Simulation summary

[DFT (PBEsol)] bcc V, -0.75% biaxial strain parallel to (110): density = 6.566 g/cm3, average nearest-neighbor distance ⟨dNN⟩ = 2.543 Å, shortest bond length from V to its first coordination sphere = 2.543 Å, maximum first-shell V–neighbour separation r_max = 2.573 Å, strain perpendicular to the (110) plane = 1.049 %; vs measured: unstrained V (Im-3m): density = 6.09 g/cm³ (298 K, X-ray density)
[DFT (PBEsol)] gallium scandium nitride GaScN2 (space group R3m, No. 160): density = 4.618 g/cm3, average nearest-neighbor distance ⟨dNN⟩ = 1.988 Å, cell parameter a = 3.305 Å, c-axis lattice parameter = 16.27 Å, Sc-site bond length averaged over the 4 nearest neighbours = 2.062 Å
[DFT (r2SCAN)] aluminum scandium indium nitride Al2ScInN4 (space group P4mm, No. 99): density = 5.402 g/cm3, average nearest-neighbor distance ⟨dNN⟩ = 2.010 Å, cell parameter a = 3.108 Å, c-axis lattice parameter = 8.585 Å, Al-site bond length averaged over the 6 nearest neighbours = 2.127 Å
[DFT (PBEsol)] minrecordite CaZnC2O6: density = 3.517 g/cm3, average nearest-neighbor distance ⟨dNN⟩ = 1.478 Å, cell parameter a = 4.812 Å, c-axis lattice parameter = 15.93 Å, Zn-site bond length averaged over the 6 nearest neighbours = 2.100 Å; vs measured: density = 3.45 g/cm³ (minrecordite), a = 4.818, c = 16.029 Å (minrecordite)
[DFT (PBEsol)] Li-Ga compound LiGa (space group Fd-3m, No. 227): density = 4.374 g/cm3, average nearest-neighbor distance ⟨dNN⟩ = 2.664 Å, cell parameter a = 6.152 Å, Ga-site bond length averaged over the 8 nearest neighbours = 2.664 Å; vs measured: a = 6.15 Å (diffraction)
[DFT (PBEsol)] gallium indium phosphide GaIn2P3 (space group P3m1, No. 156): density = 4.598 g/cm3, average nearest-neighbor distance ⟨dNN⟩ = 2.447 Å, cell parameter a = 4.052 Å, c-axis lattice parameter = 9.961 Å, In-site bond length averaged over the 4 nearest neighbours = 2.518 Å
[DFT (PBEsol)] indium gallium antimonide In3GaSb4 (space group P-43m, No. 215): density = 5.652 g/cm3, average nearest-neighbor distance ⟨dNN⟩ = 2.732 Å, cell parameter a = 6.421 Å, Ga–neighbour distance averaged over the 4 closest atoms = 2.682 Å, In–neighbour distance averaged over the 4 closest atoms = 2.815 Å
[DFT (PBEsol)] TiNiSi (space group F-43m): density = 5.331 g/cm3, average nearest-neighbor distance ⟨dNN⟩ = 2.388 Å, cell parameter a = 5.515 Å, Ti-site bond length averaged over the 4 nearest neighbours = 2.388 Å
[DFT (PBEsol)] rocksalt CaSe (space group Fm-3m, No. 225), -1.2% biaxial strain parallel to (001): density = 4.005 g/cm3, average nearest-neighbor distance ⟨dNN⟩ = 2.896 Å, shortest bond length from Ca to its first coordination sphere = 2.896 Å, maximum first-shell Ca–neighbour separation r_max = 2.942 Å, strain perpendicular to the (001) plane = 0.382 %; vs measured: unstrained CaSe (Fm-3m): density = 3.82 g/cm³
[DFT (PBEsol)] barium silicide BaSi4 (space group I4/mmm, No. 139): density = 3.975 g/cm3, average nearest-neighbor distance ⟨dNN⟩ = 2.654 Å, cell parameter a = 4.462 Å, c-axis lattice parameter = 10.48 Å, average distance from the Si site to the atoms in its nearest-neighbour shell = 2.537 Å
[DFT (PBEsol)] PtCuAl2 (space group P-6m2): density = 9.129 g/cm3, average nearest-neighbor distance ⟨dNN⟩ = 2.573 Å, cell parameter a = 2.879 Å, c-axis lattice parameter = 7.922 Å, Pt-site bond length averaged over the 12 nearest neighbours = 2.745 Å
[DFT (r2SCAN)] double perovskite Ba2InSbO6: density = 7.065 g/cm3, average nearest-neighbor distance ⟨dNN⟩ = 2.196 Å, cell parameter a = 8.296 Å, Sb-site bond length averaged over the 6 nearest neighbours = 1.990 Å; vs measured: a = 8.269 Å (cubic, doubled perovskite cell); Ba2InSbO6 (tetragonal): density = 7.33 g/cm³
[DFT (PBEsol)] Cs2TeI6 (space group Fm-3m), +2.4% biaxial strain in the (001) plane: density = 4.807 g/cm3, average nearest-neighbor distance ⟨dNN⟩ = 3.194 Å, shortest bond length from Te to its first coordination sphere = 2.929 Å, maximum first-shell Te–neighbour separation r_max = 2.940 Å, strain perpendicular to the (001) plane = -2.720 %; vs measured: unstrained Cs2TeI6 (cubic, Fm-3m): density = 4.7 g/cm³
[DFT (r2SCAN)] La-Pd-Ga compound LaPd2Ga2 (space group I4/mmm, No. 139): density = 8.278 g/cm3, average nearest-neighbor distance ⟨dNN⟩ = 2.691 Å, cell parameter a = 4.418 Å, c-axis lattice parameter = 10.10 Å, Ga-site bond length averaged over the 5 nearest neighbours = 2.540 Å
[DFT (PBEsol)] InAl2PAs2 (space group I-4m2, No. 119): density = 4.093 g/cm3, average nearest-neighbor distance ⟨dNN⟩ = 2.457 Å, cell parameter a = 4.061 Å, c-axis lattice parameter = 17.20 Å, P-site bond length averaged over the 4 nearest neighbours = 2.411 Å
[DFT (PBEsol)] Be4SeS3 (space group P-43m): density = 2.955 g/cm3, average nearest-neighbor distance ⟨dNN⟩ = 2.119 Å, cell parameter a = 4.914 Å, Se–neighbour distance averaged over the 4 closest atoms = 2.187 Å, S–neighbour distance averaged over the 4 closest atoms = 2.109 Å
[DFT (PBEsol)] Rb4ClF3 (space group Pm-3m): density = 3.423 g/cm3, average nearest-neighbor distance ⟨dNN⟩ = 2.975 Å, cell parameter a = 5.950 Å, Cl–neighbour distance averaged over the 6 closest atoms = 2.975 Å, F–neighbour distance averaged over the 6 closest atoms = 2.975 Å
[DFT (PBEsol)] Rh-Al-Zn compound Rh4Al3Zn (space group Im-3m, No. 229): density = 8.835 g/cm3, average nearest-neighbor distance ⟨dNN⟩ = 2.573 Å, cell parameter a = 5.941 Å, Zn–neighbour distance averaged over the 8 closest atoms = 2.573 Å, Al–neighbour distance averaged over the 8 closest atoms = 2.573 Å
[DFT (PBEsol)] Ti-Mo compound TiMo2 (space group P-3m1, No. 164): density = 8.659 g/cm3, average nearest-neighbor distance ⟨dNN⟩ = 2.678 Å, cell parameter a = 4.381 Å, c-axis lattice parameter = 2.767 Å, Mo-site bond length averaged over the 8 nearest neighbours = 2.706 Å
[DFT (PBEsol)] NbTa2CN2 (space group P-6m2, No. 187): density = 12.64 g/cm3, average nearest-neighbor distance ⟨dNN⟩ = 2.216 Å, cell parameter a = 2.961 Å, c-axis lattice parameter = 8.559 Å, Ta-site bond length averaged over the 6 nearest neighbours = 2.233 Å
[DFT (PBEsol)] CuAlO2 (space group R-3m): density = 5.518 g/cm3, average nearest-neighbor distance ⟨dNN⟩ = 2.016 Å, cell parameter a = 2.807 Å, c-axis lattice parameter = 16.21 Å, Cu-site bond length averaged over the 6 nearest neighbours = 2.350 Å; vs measured: density = 5.06 g/cm³ (delafossite), a = 2.86 Å (delafossite)
[DFT (PBEsol)] antifluorite Mg2Sn (space group Fm-3m), +2% biaxial strain in the (001) plane: density = 3.533 g/cm3, average nearest-neighbor distance ⟨dNN⟩ = 2.946 Å, shortest bond length from Mg to its first coordination sphere = 2.946 Å, maximum first-shell Mg–neighbour separation r_max = 2.946 Å, strain perpendicular to the (001) plane = -1.513 %; vs measured: unstrained Mg2Sn (Fm-3m): density = 3.6 g/cm³ (300 K)
[DFT (PBEsol)] sodium indium oxide NaInO2 (space group R-3m, No. 166): density = 4.632 g/cm3, average nearest-neighbor distance ⟨dNN⟩ = 2.137 Å, cell parameter a = 3.306 Å, c-axis lattice parameter = 19.29 Å, Na-site bond length averaged over the 2 nearest neighbours = 2.114 Å
[DFT (PBEsol)] Ni3Ti2S2 (space group R-3m): density = 6.119 g/cm3, average nearest-neighbor distance ⟨dNN⟩ = 2.286 Å, cell parameter a = 5.020 Å, c-axis lattice parameter = 12.53 Å, average distance from the Ti site to the atoms in its nearest-neighbour shell = 2.528 Å
[DFT (PBEsol)] CaIn2 (space group P63/mmc): density = 5.708 g/cm3, average nearest-neighbor distance ⟨dNN⟩ = 3.007 Å, cell parameter a = 4.872 Å, c-axis lattice parameter = 7.633 Å, Ca-site bond length averaged over the 14 nearest neighbours = 3.470 Å; vs measured: a = 4.9, c = 7.75 Å (CaIn2 type)
[DFT (PBEsol)] zincblende ZnS, +1.5% [001] uniaxial strain: density = 4.190 g/cm3, average nearest-neighbor distance ⟨dNN⟩ = 2.323 Å, shortest bond length from S to its first coordination sphere = 2.323 Å, maximum first-shell S–neighbour separation r_max = 2.323 Å, ⟨ε⊥⟩ = -0.559 %; vs measured: unstrained ZnS (β (cubic), F-43m): density = 4.1 g/cm³ (theoretical density)
[DFT (PBEsol)] zincblende CdTe, +2% biaxial strain parallel to (001): density = 5.756 g/cm3, average nearest-neighbor distance ⟨dNN⟩ = 2.824 Å, shortest bond length from Te to its first coordination sphere = 2.824 Å, maximum first-shell Te–neighbour separation r_max = 2.824 Å, strain perpendicular to the (001) plane = -2.746 %; vs measured: unstrained CdTe (F-43m): density = 5.86 g/cm³ (300 K)
[DFT (PBEsol)] Mg2SiGeO6 (space group R3, No. 146): density = 4.381 g/cm3, average nearest-neighbor distance ⟨dNN⟩ = 1.853 Å, cell parameter a = 4.860 Å, c-axis lattice parameter = 13.64 Å, Ge–neighbour distance averaged over the 6 closest atoms = 1.908 Å, Si–neighbour distance averaged over the 6 closest atoms = 1.811 Å
[DFT (PBEsol)] SiSn (space group R-3m, No. 166): density = 4.568 g/cm3, average nearest-neighbor distance ⟨dNN⟩ = 2.539 Å, cell parameter a = 4.175 Å, c-axis lattice parameter = 21.21 Å, Sn-site bond length averaged over the 4 nearest neighbours = 2.688 Å
[DFT (PBEsol)] Nb2GaC MAX phase (space group P63/mmc): density = 7.836 g/cm3, average nearest-neighbor distance ⟨dNN⟩ = 2.329 Å, cell parameter a = 3.118 Å, c-axis lattice parameter = 13.47 Å, Ga-site bond length averaged over the 12 nearest neighbours = 2.963 Å; vs measured: density = 7.73 g/cm³ (theoretical density from lattice parameters), a = 3.13 Å (H phase (Cr2AlC type))
[DFT (PBEsol)] Cu-Ru-Al compound CuRu3Al2 (space group P-3m1, No. 164): density = 8.994 g/cm3, average nearest-neighbor distance ⟨dNN⟩ = 2.542 Å, cell parameter a = 4.189 Å, c-axis lattice parameter = 5.110 Å, Cu-site bond length averaged over the 8 nearest neighbours = 2.553 Å
[DFT (PBEsol)] barium lead tungsten oxide BaPbW2O8 (space group I-4, No. 82): density = 7.446 g/cm3, average nearest-neighbor distance ⟨dNN⟩ = 1.939 Å, cell parameter a = 5.545 Å, c-axis lattice parameter = 12.19 Å, Pb–neighbour distance averaged over the 8 closest atoms = 2.643 Å, Ba–neighbour distance averaged over the 8 closest atoms = 2.695 Å